DFT results

At the bond-order (force field) level, CdZnTe2 (space group Cm) shows an atomic volume of 30.6 Å³/atom.

At the MACE-MPA-0 (machine-learned potential) level, Sr2ZrTiO6 (space group P4/mcc) shows a formation energy from the elements of -3.32 eV/atom.

At the CHGNet 0.3.0+D3(BJ) (machine-learned potential) level, zinc-blende SiGe shows an atomic volume of 21.2 Å³/atom.

According to GGA-PBE, Cu3Au-type PtCu3 has a unit cell dimension a of 3.735 Å, a mass density of 12.29 g/cm³ and an avg. NN distance rNN of 2.641 Å. When PtCu3 (Pm-3m) is measured, a = 3.682 Å (ordered Cu3Au type).

At the GGA-PBEsol level, zinc-blende CdS (space group F-43m) shows an atomic volume of 24.8 Å³/atom. Experimentally, it has a volume of 24.81 Å³/atom (diffraction).

According to r2SCAN+D3(BJ)-ATM, beta-GaSe (space group P63/mmc) has an elastic stiffness constant C33 of 30.63 GPa, an elastic stiffness constant C44 of 7.86 GPa and a VRH Poisson's ratio of 0.242.

According to LDA, Ca3HfZr2O9 (space group Cmmm) has an average electron effective mass of 0.52 m_0.

At the PBE+D3(BJ) level, Nb3ReS4Se4 (space group P3m1) ((0001)-plane biaxial strain: -2%) shows a calculated energy band gap of 0.00 eV.

According to CHGNet 0.3.0 (machine-learned potential), HfWO5 (space group Pm) has a lowest zone-centre optic mode frequency (negative when imaginary) of -62.42 cm⁻¹.

At the GGA-PBEsol level, IrS2 (space group Pa-3) shows a unit cell dimension a of 5.672 Å, a mass density of 9.331 g/cm³ and an avg. NN distance rNN of 2.340 Å. Experimentally, IrS2 (Pnma) has a density of 8.43 g/cm³ (300 K).

According to GGA-PBEsol, TiO2 (space group P3221) ((0001)-plane biaxial strain: +0.75%) has an atomic volume of 19.8 Å³/atom. When unstrained TiO2 (P42/mnm) is measured, the volume is 10.40 Å³/atom (diffraction).

At the LDA level, CrZrCN (space group R3m) ((0001)-plane biaxial strain: -1%) (remark: not the ground state) shows an average DOS within approximately ±0.2 eV of the Fermi level of 0.676 states/eV per atom, a mean Fermi velocity ⟨vF⟩ of 2.652 10⁵ m/s, an electron spin polarization in an energy window around EF of 51.08 % and a largest local spin magnetic moment μ_spin of 1.865 μ_B.